Computed values

Sc4Se5S in C2/m was studied in DFT (r2SCAN) (remark: without scattering by electrons), where its κph,a (300 K, r2SCAN BTE) equals 2.95 W/(m·K), its b-axis κl at T = 300 K obtained by solving the BTE with the r²SCAN functional equals 5.55 W/(m·K), its r2SCAN BTE lattice thermal conductivity along c at 300 K equals 2.06 W/(m·K), its average LTC at 300 K excluding isotope scattering, from r2SCAN Boltzmann transport calculations equals 3.56 W/(m·K) and its lattice contribution to the thermal conductivity at 300 K, maximized over direction (Boltzmann equation, r2SCAN functional) equals 5.55 W/(m·K).
monoclinic Ga2S3 in Cc was studied in DFT (r2SCAN), where its κph,a (300 K, r2SCAN BTE) equals 7.93 W/(m·K), its b-axis κl at T = 300 K obtained by solving the BTE with the r²SCAN functional equals 6.29 W/(m·K), its r2SCAN BTE lattice thermal conductivity along c at 300 K equals 10.66 W/(m·K), its κ-weighted median phonon MFP (r2SCAN, BTE, 300 K) equals 100.2 nm, its average LTC at 300 K excluding isotope scattering, from r2SCAN Boltzmann transport calculations equals 7.99 W/(m·K) and its Γ_4ph/Γ_total of heat-carrying phonons at 300 K (r2SCAN, BTE) equals 11.3 %.
InSiAs in Imm2, no. 44 was studied in r²SCAN+rVV10, where its κph,a (300 K, r2SCAN BTE) equals 22.25 W/(m·K), its b-axis κl at T = 300 K obtained by solving the BTE with the r²SCAN functional equals 14.40 W/(m·K), its r2SCAN BTE lattice thermal conductivity along c at 300 K equals 17.17 W/(m·K), its κ-weighted median phonon MFP (r2SCAN, BTE, 300 K) equals 219.8 nm, its average LTC at 300 K excluding isotope scattering, from r2SCAN Boltzmann transport calculations equals 18.05 W/(m·K) and its relative weight of four-phonon processes in the scattering of heat-conducting phonons at 300 K from r2SCAN with van der Waals interactions equals 14 %.
TeSe2 in C2 was studied in r²SCAN+rVV10, where its κph,a (300 K, r2SCAN BTE) equals 1.10 W/(m·K), its b-axis κl at T = 300 K obtained by solving the BTE with the r²SCAN functional equals 1.57 W/(m·K), its r2SCAN BTE lattice thermal conductivity along c at 300 K equals 3.66 W/(m·K), its κ-weighted median phonon MFP (r2SCAN, BTE, 300 K) equals 16.9 nm, its average LTC at 300 K excluding isotope scattering, from r2SCAN Boltzmann transport calculations equals 2.14 W/(m·K) and its Γ_4ph/Γ_total of heat-carrying phonons at 300 K (r2SCAN, BTE) equals 8.1 %.
Within DFT (r2SCAN), Ca6HfO8 in Fm-3m, no. 225 is found to have a κph,a (300 K, r2SCAN BTE) of 7.53 W/(m·K), a b-axis κl at T = 300 K obtained by solving the BTE with the r²SCAN functional of 7.53 W/(m·K), a r2SCAN BTE lattice thermal conductivity along c at 300 K of 7.53 W/(m·K), a κ-weighted median phonon MFP (r2SCAN, BTE, 300 K) of 52.8 nm, an average LTC at 300 K excluding isotope scattering, from r2SCAN Boltzmann transport calculations of 7.59 W/(m·K) and a Γ_4ph/Γ_total of heat-carrying phonons at 300 K (r2SCAN, BTE) of 4.2 %.
Within DFT (r2SCAN), Sr3Hg3Sb4 in P2/m, no. 10 (remark: without scattering by electrons; metallic, and in good metals electrons carry most of the heat; the lattice part leaves out scattering by electrons, so may be too high) is found to have a κph,a (300 K, r2SCAN BTE) of 0.32 W/(m·K), a b-axis κl at T = 300 K obtained by solving the BTE with the r²SCAN functional of 0.62 W/(m·K), a r2SCAN BTE lattice thermal conductivity along c at 300 K of 0.34 W/(m·K), an average LTC at 300 K excluding isotope scattering, from r2SCAN Boltzmann transport calculations of 0.43 W/(m·K) and a lattice contribution to the thermal conductivity at 300 K, maximized over direction (Boltzmann equation, r2SCAN functional) of 0.62 W/(m·K).
YIn11N12 in Pmc2_1, no. 26 was studied in r²SCAN+rVV10, where its κph,a (300 K, r2SCAN BTE) equals 37.19 W/(m·K), its b-axis κl at T = 300 K obtained by solving the BTE with the r²SCAN functional equals 52.29 W/(m·K), its r2SCAN BTE lattice thermal conductivity along c at 300 K equals 61.84 W/(m·K), its κ-weighted median phonon MFP (r2SCAN, BTE, 300 K) equals 129.8 nm, its average LTC at 300 K excluding isotope scattering, from r2SCAN Boltzmann transport calculations equals 51.64 W/(m·K) and its Γ_4ph/Γ_total of heat-carrying phonons at 300 K (r2SCAN, BTE) equals 7.0 %.
Within DFT (r2SCAN), LiAgIn2Te4 in Pc is found to have a κph,a (300 K, r2SCAN BTE) of 1.82 W/(m·K), a b-axis κl at T = 300 K obtained by solving the BTE with the r²SCAN functional of 1.74 W/(m·K), a r2SCAN BTE lattice thermal conductivity along c at 300 K of 1.92 W/(m·K), a κ-weighted median phonon MFP (r2SCAN, BTE, 300 K) of 118.1 nm, an average LTC at 300 K excluding isotope scattering, from r2SCAN Boltzmann transport calculations of 1.84 W/(m·K) and a proportion of the scattering of heat-conducting phonons due to four-phonon processes at 300 K with the r²SCAN meta-GGA of 27 %.
Within r²SCAN+rVV10, MgIn2SnAs4 in I-42m is found to have a κph,a (300 K, r2SCAN BTE) of 12.66 W/(m·K), a b-axis κl at T = 300 K obtained by solving the BTE with the r²SCAN functional of 12.66 W/(m·K), a r2SCAN BTE lattice thermal conductivity along c at 300 K of 12.52 W/(m·K), a κ-weighted median phonon MFP (r2SCAN, BTE, 300 K) of 275.3 nm, an average LTC at 300 K excluding isotope scattering, from r2SCAN Boltzmann transport calculations of 12.71 W/(m·K) and a Γ_4ph/Γ_total of heat-carrying phonons at 300 K (r2SCAN, BTE) of 13.8 %.
CsRbCdSiSe4 in I222 was studied in r²SCAN+rVV10, where its κph,a (300 K, r2SCAN BTE) equals 0.57 W/(m·K), its b-axis κl at T = 300 K obtained by solving the BTE with the r²SCAN functional equals 0.52 W/(m·K), its r2SCAN BTE lattice thermal conductivity along c at 300 K equals 1.37 W/(m·K), its κ-weighted median phonon MFP (r2SCAN, BTE, 300 K) equals 4.7 nm, its average LTC at 300 K excluding isotope scattering, from r2SCAN Boltzmann transport calculations equals 0.85 W/(m·K) and its Γ_4ph/Γ_total of heat-carrying phonons at 300 K (r2SCAN, BTE) equals 20.8 %.
Sr2Fe3O3Se2 in Pbam was studied in DFT (r2SCAN) (remark: without scattering by spins), where its κph,a (300 K, r2SCAN BTE) equals 2.02 W/(m·K), its b-axis κl at T = 300 K obtained by solving the BTE with the r²SCAN functional equals 1.33 W/(m·K), its r2SCAN BTE lattice thermal conductivity along c at 300 K equals 3.65 W/(m·K), its average LTC at 300 K excluding isotope scattering, from r2SCAN Boltzmann transport calculations equals 2.35 W/(m·K) and its lattice contribution to the thermal conductivity at 300 K, maximized over direction (Boltzmann equation, r2SCAN functional) equals 3.65 W/(m·K).
HgZnTe2 in Pna2_1, no. 33 was studied in DFT (r2SCAN), where its κph,a (300 K, r2SCAN BTE) equals 0.77 W/(m·K), its b-axis κl at T = 300 K obtained by solving the BTE with the r²SCAN functional equals 0.89 W/(m·K), its r2SCAN BTE lattice thermal conductivity along c at 300 K equals 1.02 W/(m·K), its κ-weighted median phonon MFP (r2SCAN, BTE, 300 K) equals 53.7 nm, its average LTC at 300 K excluding isotope scattering, from r2SCAN Boltzmann transport calculations equals 0.90 W/(m·K) and its Γ_4ph/Γ_total of heat-carrying phonons at 300 K (r2SCAN, BTE) equals 24.5 %.
Within DFT (r2SCAN), Na2TaNbO4 in Pmma, no. 51 is found to have a κph,a (300 K, r2SCAN BTE) of 6.51 W/(m·K), a b-axis κl at T = 300 K obtained by solving the BTE with the r²SCAN functional of 41.93 W/(m·K), a r2SCAN BTE lattice thermal conductivity along c at 300 K of 27.33 W/(m·K), a κ-weighted median phonon MFP (r2SCAN, BTE, 300 K) of 61.6 nm, an average LTC at 300 K excluding isotope scattering, from r2SCAN Boltzmann transport calculations of 25.27 W/(m·K) and a Γ_4ph/Γ_total of heat-carrying phonons at 300 K (r2SCAN, BTE) of 5.0 %.
Y3BiO6 in R-3 was studied in DFT (r2SCAN), where its κph,a (300 K, r2SCAN BTE) equals 3.08 W/(m·K), its b-axis κl at T = 300 K obtained by solving the BTE with the r²SCAN functional equals 3.08 W/(m·K), its r2SCAN BTE lattice thermal conductivity along c at 300 K equals 3.34 W/(m·K), its κ-weighted median phonon MFP (r2SCAN, BTE, 300 K) equals 22.4 nm, its average LTC at 300 K excluding isotope scattering, from r2SCAN Boltzmann transport calculations equals 3.16 W/(m·K) and its Γ_4ph/Γ_total of heat-carrying phonons at 300 K (r2SCAN, BTE) equals 10.0 %.
Within DFT (r2SCAN), Al2Si2O7 in P21/c is found to have a κph,a (300 K, r2SCAN BTE) of 19.55 W/(m·K), a b-axis κl at T = 300 K obtained by solving the BTE with the r²SCAN functional of 18.90 W/(m·K), a r2SCAN BTE lattice thermal conductivity along c at 300 K of 17.80 W/(m·K), a κ-weighted median phonon MFP (r2SCAN, BTE, 300 K) of 111.0 nm, an average LTC at 300 K excluding isotope scattering, from r2SCAN Boltzmann transport calculations of 19.12 W/(m·K) and a Γ_4ph/Γ_total of heat-carrying phonons at 300 K (r2SCAN, BTE) of 6.9 %.
Mg2NbO2F3 in Pnma, no. 62 was studied in DFT (r2SCAN), where its κph,a (300 K, r2SCAN BTE) equals 4.06 W/(m·K), its b-axis κl at T = 300 K obtained by solving the BTE with the r²SCAN functional equals 18.82 W/(m·K), its r2SCAN BTE lattice thermal conductivity along c at 300 K equals 9.12 W/(m·K), its κ-weighted median phonon MFP (r2SCAN, BTE, 300 K) equals 20.2 nm, its average LTC at 300 K excluding isotope scattering, from r2SCAN Boltzmann transport calculations equals 10.76 W/(m·K) and its Γ_4ph/Γ_total of heat-carrying phonons at 300 K (r2SCAN, BTE) equals 4.9 %.
In the lab, SiC (F-43m) shows a thermal conductivity of 5 W/(cm K) (β (cubic, 3C)) and a thermal conductivity of 4.9 W/(cm K) (β). 3C-SiC in F-43m was studied in DFT (r2SCAN), where its κph,a (300 K, r2SCAN BTE) equals 491.53 W/(m·K), its b-axis κl at T = 300 K obtained by solving the BTE with the r²SCAN functional equals 491.53 W/(m·K), its r2SCAN BTE lattice thermal conductivity along c at 300 K equals 491.53 W/(m·K), its κ-weighted median phonon MFP (r2SCAN, BTE, 300 K) equals 514.3 nm, its average LTC at 300 K excluding isotope scattering, from r2SCAN Boltzmann transport calculations equals 571.80 W/(m·K) and its Γ_4ph/Γ_total of heat-carrying phonons at 300 K (r2SCAN, BTE) equals 1.0 %.
Within r²SCAN+rVV10, Rb2HgZn2GeTe6 in P21 is found to have a κph,a (300 K, r2SCAN BTE) of 0.35 W/(m·K), a b-axis κl at T = 300 K obtained by solving the BTE with the r²SCAN functional of 0.31 W/(m·K), a r2SCAN BTE lattice thermal conductivity along c at 300 K of 0.26 W/(m·K), a κ-weighted median phonon MFP (r2SCAN, BTE, 300 K) of 4.0 nm, an average LTC at 300 K excluding isotope scattering, from r2SCAN Boltzmann transport calculations of 0.31 W/(m·K) and a Γ_4ph/Γ_total of heat-carrying phonons at 300 K (r2SCAN, BTE) of 29.1 %.
Within DFT (r2SCAN), Be3SeS2 in Imm2, no. 44 is found to have a κph,a (300 K, r2SCAN BTE) of 54.33 W/(m·K), a b-axis κl at T = 300 K obtained by solving the BTE with the r²SCAN functional of 78.28 W/(m·K), a r2SCAN BTE lattice thermal conductivity along c at 300 K of 54.61 W/(m·K), a κ-weighted median phonon MFP (r2SCAN, BTE, 300 K) of 231.5 nm, an average LTC at 300 K excluding isotope scattering, from r2SCAN Boltzmann transport calculations of 74.62 W/(m·K) and a Γ_4ph/Γ_total of heat-carrying phonons at 300 K (r2SCAN, BTE) of 3.5 %.
Within DFT (r2SCAN), RbBaSnNbO6 in P6_3mc, no. 186 is found to have a κph,a (300 K, r2SCAN BTE) of 1.69 W/(m·K), a b-axis κl at T = 300 K obtained by solving the BTE with the r²SCAN functional of 1.69 W/(m·K), a r2SCAN BTE lattice thermal conductivity along c at 300 K of 1.96 W/(m·K), a κ-weighted median phonon MFP (r2SCAN, BTE, 300 K) of 4.5 nm, an average LTC at 300 K excluding isotope scattering, from r2SCAN Boltzmann transport calculations of 1.79 W/(m·K) and a Γ_4ph/Γ_total of heat-carrying phonons at 300 K (r2SCAN, BTE) of 17.0 %.
NaCl-type magnesium selenide was studied in r²SCAN+rVV10, where its κph,a (300 K, r2SCAN BTE) equals 12.15 W/(m·K), its b-axis κl at T = 300 K obtained by solving the BTE with the r²SCAN functional equals 12.15 W/(m·K), its r2SCAN BTE lattice thermal conductivity along c at 300 K equals 12.15 W/(m·K), its κ-weighted median phonon MFP (r2SCAN, BTE, 300 K) equals 105.4 nm, its average LTC at 300 K excluding isotope scattering, from r2SCAN Boltzmann transport calculations equals 12.58 W/(m·K) and its Γ_4ph/Γ_total of heat-carrying phonons at 300 K (r2SCAN, BTE) equals 19.4 %.
Pt16Sn16S15 in R3, no. 146 was studied in DFT (r2SCAN), where its κph,a (300 K, r2SCAN BTE) equals 5.02 W/(m·K), its b-axis κl at T = 300 K obtained by solving the BTE with the r²SCAN functional equals 5.02 W/(m·K), its r2SCAN BTE lattice thermal conductivity along c at 300 K equals 6.38 W/(m·K), its κ-weighted median phonon MFP (r2SCAN, BTE, 300 K) equals 163.2 nm, its average LTC at 300 K excluding isotope scattering, from r2SCAN Boltzmann transport calculations equals 5.54 W/(m·K) and its Γ_4ph/Γ_total of heat-carrying phonons at 300 K (r2SCAN, BTE) equals 2.9 %.
CsGaP2 in P2_1/c, no. 14 was studied in DFT (r2SCAN), where its κph,a (300 K, r2SCAN BTE) equals 2.61 W/(m·K), its b-axis κl at T = 300 K obtained by solving the BTE with the r²SCAN functional equals 2.39 W/(m·K), its r2SCAN BTE lattice thermal conductivity along c at 300 K equals 0.77 W/(m·K), its κ-weighted median phonon MFP (r2SCAN, BTE, 300 K) equals 17.6 nm, its average LTC at 300 K excluding isotope scattering, from r2SCAN Boltzmann transport calculations equals 1.90 W/(m·K) and its Γ_4ph/Γ_total of heat-carrying phonons at 300 K (r2SCAN, BTE) equals 7.9 %.
tetragonal platinum monosulfide was studied in DFT (r2SCAN), where its κph,a (300 K, r2SCAN BTE) equals 75.92 W/(m·K), its b-axis κl at T = 300 K obtained by solving the BTE with the r²SCAN functional equals 75.92 W/(m·K), its r2SCAN BTE lattice thermal conductivity along c at 300 K equals 73.60 W/(m·K), its κ-weighted median phonon MFP (r2SCAN, BTE, 300 K) equals 189.4 nm, its average LTC at 300 K excluding isotope scattering, from r2SCAN Boltzmann transport calculations equals 78.88 W/(m·K) and its Γ_4ph/Γ_total of heat-carrying phonons at 300 K (r2SCAN, BTE) equals 9.1 %.
Zn7CoTe8 in P-4m2 was studied in r²SCAN+rVV10 (remark: without scattering by spins), where its κph,a (300 K, r2SCAN BTE) equals 21.01 W/(m·K), its b-axis κl at T = 300 K obtained by solving the BTE with the r²SCAN functional equals 21.01 W/(m·K), its r2SCAN BTE lattice thermal conductivity along c at 300 K equals 14.37 W/(m·K), its average LTC at 300 K excluding isotope scattering, from r2SCAN Boltzmann transport calculations equals 19.50 W/(m·K) and its lattice contribution to the thermal conductivity at 300 K, maximized over direction (Boltzmann equation, r2SCAN functional) equals 21.01 W/(m·K).
Within r²SCAN+rVV10, magnesium tin nitride in Pmc2_1, no. 26 is found to have a κph,a (300 K, r2SCAN BTE) of 87.32 W/(m·K), a b-axis κl at T = 300 K obtained by solving the BTE with the r²SCAN functional of 49.43 W/(m·K), a r2SCAN BTE lattice thermal conductivity along c at 300 K of 55.89 W/(m·K), a κ-weighted median phonon MFP (r2SCAN, BTE, 300 K) of 274.5 nm, an average LTC at 300 K excluding isotope scattering, from r2SCAN Boltzmann transport calculations of 74.15 W/(m·K) and a Γ_4ph/Γ_total of heat-carrying phonons at 300 K (r2SCAN, BTE) of 2.8 %.
Ra2HgSn in Amm2, no. 38 was studied in DFT (r2SCAN) (remark: without scattering by electrons; metallic, and in good metals electrons carry most of the heat; the lattice part leaves out scattering by electrons, so may be too high), where its κph,a (300 K, r2SCAN BTE) equals 0.73 W/(m·K), its b-axis κl at T = 300 K obtained by solving the BTE with the r²SCAN functional equals 0.84 W/(m·K), its r2SCAN BTE lattice thermal conductivity along c at 300 K equals 0.61 W/(m·K), its average LTC at 300 K excluding isotope scattering, from r2SCAN Boltzmann transport calculations equals 0.72 W/(m·K) and its lattice contribution to the thermal conductivity at 300 K, maximized over direction (Boltzmann equation, r2SCAN functional) equals 0.84 W/(m·K).
Within DFT (r2SCAN), Na7BiMg2HgTeO12 in C2, no. 5 is found to have a κph,a (300 K, r2SCAN BTE) of 1.79 W/(m·K), a b-axis κl at T = 300 K obtained by solving the BTE with the r²SCAN functional of 1.54 W/(m·K), a r2SCAN BTE lattice thermal conductivity along c at 300 K of 2.00 W/(m·K), a κ-weighted median phonon MFP (r2SCAN, BTE, 300 K) of 21.5 nm, an average LTC at 300 K excluding isotope scattering, from r2SCAN Boltzmann transport calculations of 1.80 W/(m·K) and a Γ_4ph/Γ_total of heat-carrying phonons at 300 K (r2SCAN, BTE) of 12.3 %.
CdZn2O3 in Cc, no. 9 was studied in DFT (r2SCAN), where its κph,a (300 K, r2SCAN BTE) equals 10.92 W/(m·K), its b-axis κl at T = 300 K obtained by solving the BTE with the r²SCAN functional equals 9.23 W/(m·K), its r2SCAN BTE lattice thermal conductivity along c at 300 K equals 10.59 W/(m·K), its κ-weighted median phonon MFP (r2SCAN, BTE, 300 K) equals 59.1 nm, its average LTC at 300 K excluding isotope scattering, from r2SCAN Boltzmann transport calculations equals 10.59 W/(m·K) and its Γ_4ph/Γ_total of heat-carrying phonons at 300 K (r2SCAN, BTE) equals 11.3 %.
In the lab, ZnO (wurtzite, P63mc) shows a thermal conductivity of 60 W/(m K) (in the basal plane) and a thermal conductivity of 69 W/(m K) (along c). ZnO in P63mc was studied in DFT (r2SCAN), where its κph,a (300 K, r2SCAN BTE) equals 37.39 W/(m·K), its b-axis κl at T = 300 K obtained by solving the BTE with the r²SCAN functional equals 37.39 W/(m·K), its r2SCAN BTE lattice thermal conductivity along c at 300 K equals 36.90 W/(m·K), its κ-weighted median phonon MFP (r2SCAN, BTE, 300 K) equals 98.3 nm, its average LTC at 300 K excluding isotope scattering, from r2SCAN Boltzmann transport calculations equals 41.03 W/(m·K) and its Γ_4ph/Γ_total of heat-carrying phonons at 300 K (r2SCAN, BTE) equals 13.0 %.
Within r²SCAN+rVV10, Al7Sn2GeSiSb7 in P3m1, no. 156 is found to have a κph,a (300 K, r2SCAN BTE) of 36.43 W/(m·K), a b-axis κl at T = 300 K obtained by solving the BTE with the r²SCAN functional of 36.43 W/(m·K), a r2SCAN BTE lattice thermal conductivity along c at 300 K of 22.02 W/(m·K), a κ-weighted median phonon MFP (r2SCAN, BTE, 300 K) of 523.8 nm, an average LTC at 300 K excluding isotope scattering, from r2SCAN Boltzmann transport calculations of 33.06 W/(m·K) and a Γ_4ph/Γ_total of heat-carrying phonons at 300 K (r2SCAN, BTE) of 13.2 %.
Experimentally, GaSb (F-43m) has a thermal conductivity of 40 W/(m K) (300 K) and a thermal conductivity of 0.33 W/(cm K) (cubic, 300 K). Within r²SCAN+rVV10, zinc-blende GaSb in F-43m is found to have a κph,a (300 K, r2SCAN BTE) of 37.93 W/(m·K), a b-axis κl at T = 300 K obtained by solving the BTE with the r²SCAN functional of 37.93 W/(m·K), a r2SCAN BTE lattice thermal conductivity along c at 300 K of 37.93 W/(m·K), a κ-weighted median phonon MFP (r2SCAN, BTE, 300 K) of 482.8 nm, an average LTC at 300 K excluding isotope scattering, from r2SCAN Boltzmann transport calculations of 38.90 W/(m·K) and a Γ_4ph/Γ_total of heat-carrying phonons at 300 K (r2SCAN, BTE) of 21.7 %.